Calculated properties

SnZn₂SiO₆ (R3, rhombohedral) by DFT (LDA) => volume per atom 9.7 Å3/atom
LiPSe2 (Cc) by DFT-PBE (remark: doubtful) => static εr 13.7
α-MoB by rev-vdW-DF2 => mean density of states in a window of roughly ±0.2 eV centred on EF 0.328 states/eV per atom
VMo₃S₂Te₆ (Pmm2, orthorhombic) by rev-vdW-DF2 => lattice constant a 3.452 Å, unit-cell edge length b 13.80 Å, unit cell dimension c 5.969 Å, crystal density 6.822 g/cc, average nearest-neighbor distance 2.603 Å, minimum distance from Te to its nearest neighbors 2.653 Å
Ga4PAs3 (Amm2) by DFT (LDA) => hole eff. mass (directional harmonic avg.) 0.096 m_e
ZrHf₂Lu (Pmm2, orthorhombic) by DFT-PBE => bulk modulus 90 GPa
NiCoTa₂Si₂ (R3m, rhombohedral), [11-20]–[1-100] shear strain: +3.38% by PET-OMat-S (machine-learned potential) => E(ε) − E(0) 5.064 meV per atom, shear stress 3.168 GPa
Ge3N4 (I-43d) by DFT-PBE (remark: doubtful) => hole eff. mass (directional harmonic avg.) 1.534 m_e
FeCo (Cmmm, orthorhombic) by DFT-PBEsol => crystal density 8.704 g/cc, average nearest-neighbor distance 2.413 Å, lattice constant a 2.783 Å, unit-cell edge length b 3.991 Å, unit cell dimension c 3.943 Å, minimum nearest-neighbour distance for Co 2.413 Å; vs experimental value: FeCo (wairauite, Pm-3m): density 8.2 g/cm³
TaW₂Nb (P2/m, monoclinic), -1.6% (001) biaxial strain by DFT-r2SCAN => calculated bandgap 0.00 eV
Ga₄InP₂Sb₃ (R3m, rhombohedral), -0.75% (0001) biaxial strain by DFT-PBEsol => lattice constant a 4.166 Å, unit cell dimension c 51.62 Å, crystal density 5.272 g/cc, average nearest-neighbor distance 2.482 Å, minimum distance from In to its nearest neighbors 2.550 Å, distance from indium to the furthest atom in its first coordination sphere 2.818 Å
Ga₂InP₃ (P3m1, trigonal), biaxially strained by +1.5% in the (0001) plane, cell otherwise fixed by PBEsol+D3(BJ) => electron effective mass m* 0.08 m_e
Ni₂PtFe (Pmmm, orthorhombic), biaxially strained by +1.6% in the (001) plane, cell otherwise fixed by MACE-MPA-0 (machine-learned potential) => E(ε) − E(0) 8.946 meV per atom, direction-averaged in-plane stress σip (positive for tension) 6.910 GPa
AlNb₂C MAX phase (P6₃/mmc, hexagonal), under 3 GPa by DFT-PBE => volume per atom 14.4 Å3/atom
ZnHgSeTe (R3m, rhombohedral) by r2SCAN+rVV10 (remark: doubtful: the gap is so narrow that the bands may be crossed or inverted) => calculated smallest direct gap 0.111 eV
PbSiC₂ (P-4m2, tetragonal) by DFT-PBEsol => frequency of the lowest Γ-point optical mode (negative values denote imaginary frequencies) 190.1 cm^-1
InGaAl2O6 (R3) by HSE06@PBE => calculated smallest direct gap 5.072 eV
PdCrOSe (Cm, monoclinic), [010]–[100] shear strain: +3.38% by LAK => mean density of states in a window of roughly ±0.4 eV centred on EF 0.443 states/eV per atom, maximum local spin moment 2.755 μ_B
NiPt₃Hf₄Ge₄ (R3m, rhombohedral), using the Ti₄Pt₃NiGe₄ cell parameters by SCAN => hole eff. mass (directional harmonic avg.) 0.498 m_e
WTiO₅ (I4mm, tetragonal), under 5 GPa by DFT-PBEsol => volume per atom 16.6 Å3/atom
V₃O₄ (Fd-3m, cubic) by DFT-PBEsol (remark: doubtful: the cells may be in different spin or electronic states, so their differences needn't come from the stated change) => minimum distance from V to its nearest neighbors 1.866 Å
LaAuO2 (R-3m), at 10 GPa by DFT-PBEsol => volume per atom 17.5 Å3/atom
VN (P6₃/mmc, hexagonal) by PET-OMAD-S (machine-learned potential) => elastic modulus C44 263.6 GPa, ν_VRH 0.210, polycrystalline longitudinal elastic wave velocity vl 9.915 km s⁻¹, S-wave velocity of the polycrystalline material 6.008 km s⁻¹, Debye temperature (elastic) 972.5 K; vs experimental value: VN (Fm-3m): Poisson's ratio 0.256 (film, VRH average of measured elastic constants); VN (NaCl type, Fm-3m): Debye temperature 527 K (298 K, diffraction, X-ray Debye-Waller factors)
Cu2InAlO4 (P-3m1) by DFT-PBEsol => electron effective mass m* 0.54 m_e